GGA-PBEsol run on Sn2ZrNbO6 (space group Pmm2) finished: cell volume per atom = 13.9 Å³/atom
LDA run on ScGa2PO7 (space group Cm, monoclinic), ε_[010] = +0.75%, uniaxial finished: cell volume per atom = 11.5 Å³/atom
MACE-MPA-0+D3(BJ) (machine-learned potential) run on TiO2 (space group P42/nmc), at 2 GPa finished: cell volume per atom = 9.8 Å³/atom [observed: TiO2 (P42/mnm) at ambient pressure: volume = 10.41 Å³/atom (diffraction)]
PBE+D3 run on Janus SnSSe (space group P3m1) finished: cell volume per atom = 24.9 Å³/atom
GGA-PBE run on CoPd2Mn (space group Cm) finished: cell volume per atom = 14.1 Å³/atom
GGA-PBE run on HfTi2Ni3Sn3 (space group Imm2, orthorhombic), ε_[001] = +0.8%, uniaxial finished: cell volume per atom = 18.2 Å³/atom
PET-OMat-S (machine-learned potential) run on HfCoNiSi2 (space group I-4m2, tetragonal), ε_[110] = +1%, uniaxial finished: cell volume per atom = 13.5 Å³/atom
MACE-MPA-0 (machine-learned potential) run on TaSi5C5Sn (space group Cm) finished: cell volume per atom = 12.7 Å³/atom
r²SCAN run on δ′-NbN (space group P6_3/mmc, hexagonal) finished: cell volume per atom = 10.6 Å³/atom [observed: volume = 10.55 Å³/atom (diffraction)]
PET-OMat-S (machine-learned potential) run on W2MoO9 (space group P4/mmm, tetragonal), under 8 GPa pressure finished: cell volume per atom = 13.7 Å³/atom
GGA-PBE run on delta-ZrH2 (space group Fm-3m) finished: cell volume per atom = 9.3 Å³/atom [observed: ZrH2 (I4/mmm): volume = 9.09 Å³/atom (diffraction)]
GGA-PBE run on SrCaF4 (space group P4/mmm) finished: cell volume per atom = 15.4 Å³/atom
SevenNet-0 (machine-learned potential) run on Mg2AgSn2 (space group I41/amd) (remark: doubtful: it relaxed to a cell whose proportions differ from the given one's by over 8%) finished: cell volume per atom = 24.1 Å³/atom
GGA-PBEsol run on CsKCl2 (space group R-3m, rhombohedral), under 4 GPa pressure finished: cell volume per atom = 30.1 Å³/atom
LAK run on MnRuAs (space group P-62m, hexagonal), (0001) plane strained biaxially by -1.5% finished: cell volume per atom = 15.1 Å³/atom [observed: unstrained MnRuAs (P-62m): volume = 14.76 Å³/atom (diffraction)]
PBE+D3(BJ) run on 1T-PtSe2 (space group P-3m1), +0.75% biaxial strain in the (0001) plane finished: cell volume per atom = 19.9 Å³/atom [observed: unstrained PtSe2 (P-3m1): volume = 20.18 Å³/atom (diffraction)]
PET-MAD-S 1.6 (machine-learned potential) run on η-Cu2In (space group P63/mmc) finished: cell volume per atom = 14.9 Å³/atom
r²SCAN run on Mg2ZnHgSTe3 (space group Pmm2) finished: cell volume per atom = 29.8 Å³/atom
LDA run on Pt3Mg3ZnSn (space group Pmm2, orthorhombic) finished: cell volume per atom = 16.2 Å³/atom
GGA-PBE run on Cd4Ca4As3PCl4 (space group P-6m2, hexagonal) finished: cell volume per atom = 28.9 Å³/atom
r²SCAN+rVV10 run on TiS2 (space group P-3m1, trigonal) finished: cell volume per atom = 19.2 Å³/atom [observed: volume = 19.14 Å³/atom (diffraction)]
MS2 run on InGaN2 (space group R3m, rhombohedral) finished: cell volume per atom = 13.4 Å³/atom
LDA run on Sn2GeSi7 (space group Imm2, orthorhombic) finished: cell volume per atom = 22.1 Å³/atom
LDA run on stannite-type CuZn2GaSe4 finished: cell volume per atom = 21.4 Å³/atom
PET-MAD-S 1.6+D3(BJ) (machine-learned potential) run on Hf2TiS3Se3 (space group Cm, monoclinic), (001) plane strained biaxially by -1.5% finished: cell volume per atom = 22.1 Å³/atom
GGA-PBEsol run on Pb4S3Se (space group Pmmm, orthorhombic), (001) plane strained biaxially by -2.4% finished: cell volume per atom = 25.6 Å³/atom
r²SCAN+rVV10 run on HgZnSeTe (space group R3m) finished: cell volume per atom = 28.6 Å³/atom
SevenNet-l3i5 (machine-learned potential) run on CdTa2O6 (space group P4_2/mnm, tetragonal) finished: cell volume per atom = 12.8 Å³/atom
GGA-PBE run on HoFe6Ga6 (space group Immm, orthorhombic) finished: cell volume per atom = 14.2 Å³/atom
PET-OMat-S (machine-learned potential) run on InGaAlP3 (space group P6_3mc, hexagonal) finished: cell volume per atom = 22.7 Å³/atom
revTPSS run on SbBr3 (space group P6_3, hexagonal) finished: cell volume per atom = 41.2 Å³/atom [observed: SbBr3 (P212121): volume = 34.39 Å³/atom (diffraction)]
PET-OMat-S (machine-learned potential) run on Si3P4 (space group P63/m) finished: cell volume per atom = 21.8 Å³/atom